{"formula": "InBr", "sg": "Cmcm, No. 63", "measured": "band gap = 2.13 eV (single crystal, 2 K, wavelength-modulated absorption)", "xc": "PBE", "calculated maximum gap around the Fermi energy [eV]": 1.363, "calculated energy of the lowest unoccupied state relative to the highest occupied state [eV]": 1.363}